| compound | symmetry | system | functional | remark | result | experiment |
|---|---|---|---|---|---|---|
| trigonal InAl3Sb2P2 | P3m1 | - | LDA | - | calculated band gap 0.19 eV | - |
| trigonal HfTi2C3 | P-3m1 | at 15 GPa | optB88-vdW | - | volume 12.3 Å³ per atom | - |
| trigonal WNb3SSe7 | P3m1 | - | rVV10 | - | elastic constant C33 54.16 GPa; elastic constant C44 5.17 GPa; Poisson's ratio (Hill average) 0.312 | - |
| Na2LaScSeS3 | Pm | +1% biaxial strain in the (010) plane | PBEsol | without LO-TO splitting | top optical phonon 271 cm⁻¹ | - |
| aluminum antimonide (AlSb) | - | - | rSCAN | - | volume 29.5 Å³ per atom | volume 28.86 Å³/atom (diffraction) |
| Al8P5Sb3 | Pm | +2.25% biaxial strain in the (010) plane, other dimensions held | PBEsol | without LO-TO splitting | top optical phonon 417 cm⁻¹ | - |
| orthorhombic CuPSe | Pmn21 | - | HSE06 | - | energy of formation 0.05 eV per atom | - |
| monoclinic KRbMg3GeP4 | P2 | uniaxial strain ε = +1.2% along [001] | RS-DDH | - | calculated band gap 1.90 eV | - |
| trigonal Mg5ZnSe2Te4 | P3m1 | - | SCAN+rVV10 | - | hole mass (harmonic mean over directions) 0.412 m_e | - |
| tetragonal Y4FeRuNi2 | I4/mmm | - | r2SCAN | - | lowest optical phonon at the zone centre (negative if imaginary) 87.27 cm⁻¹ | - |
| hexagonal Y3NiIn2Al3 | P-62m | - | PBEsol | - | density of states within about 0.2 eV of the Fermi level 0.345 states/eV per atom; shear modulus (Hill average) 55.88 GPa; Young's modulus (Hill average) 137.1 GPa; elastic constant C11 140.8 GPa; elastic constant C12 48.83 GPa; elastic constant C13 59.04 GPa | - |
| orthorhombic Ti5Pd | Cmmm | - | PBEsol | - | bulk modulus 133 GPa | - |
| SrPbF6 | R-3 | on the lattice of SrSnF6 | r2SCAN | without LO-TO splitting | top optical phonon 554 cm⁻¹ | - |
| tetragonal CaPdGa6 | P4/mmm | - | r2SCAN | - | energy of formation -0.46 eV per atom | - |
| rhombohedral YZrSb2 | R-3m | - | TM | - | volume 26.3 Å³ per atom | - |
| orthorhombic CaGe | Cmcm | - | OFR2 | - | volume 24.0 Å³ per atom | - |
| tetragonal CrCoNi2 | P4/mmm | constrained to the CrCoPt2 lattice | MACE-MPA-0 (machine-learned potential) | without LO-TO splitting | top optical phonon 165 cm⁻¹ | - |
| HfW | Fd-3m | - | HISS | - | density of states within about 0.2 eV of the Fermi level 0.727 states/eV per atom; mean Fermi velocity 6.462 10⁵ m/s | - |
| Li3NbSeTe3 | R3m | - | r2SCAN | without LO-TO splitting | top optical phonon 318 cm⁻¹ | - |
| tetragonal Sr2AlO3H | I4mm | at 3 GPa | r2SCAN+rVV10 | - | volume 12.5 Å³ per atom | - |
| rhombohedral ZrTi2TaN4 | R3m | - | LDA | doubtful: it includes the strain energy of another functional's geometry | energy of formation -2.18 eV per atom | - |
| half-Heusler HfPtGe | - | - | PET-OMat-S (machine-learned potential) | - | longitudinal speed of sound in a polycrystal 4.233 km/s; transverse speed of sound in a polycrystal 2.134 km/s; elastic Debye temperature 264.1 K | - |
| hexagonal WTaRu6 | P-6m2 | - | PET-MAD-S 1.6 (machine-learned potential) | - | bulk modulus 249 GPa | - |
| monoclinic Mo2GaC | C2/m | - | HSE06 | - | volume 13.4 Å³ per atom | - |
| tetragonal In2Al2SbAs3 | P-4m2 | - | PBEsol | - | volume 26.8 Å³ per atom | - |
| As4Se3Te3 | Cm | -3% biaxial strain in the (100) plane, other dimensions held | r2SCAN+D3(BJ) | - | lowest optical phonon at the zone centre (negative if imaginary) 38.56 cm⁻¹ | - |
| trigonal AlBiO4 | P3121 | - | r2SCAN | - | calculated smallest direct gap 1.807 eV | - |
| tetragonal Hf4GaPb | I422 | constrained to the Hf4AlPb lattice | r2SCAN | - | density of states within about 0.2 eV of the Fermi level 0.555 states/eV per atom | - |
| rhombohedral potassium germyl (KGeH3) | R3m | - | vdW-DF-cx | - | mean electron mass 0.60 electron masses | - |
| MgCl2 | P63mc | - | rev-vdW-DF2 | without LO-TO splitting | top optical phonon 392 cm⁻¹ | - |
| hexagonal Ca3SeC3 | P-6m2 | - | rev-vdW-DF2 | - | volume 19.0 Å³ per atom | - |
| tetragonal Zn2PBr | I-42d | - | r2SCAN+D3(BJ)-ATM | - | mean electron mass 0.19 electron masses | - |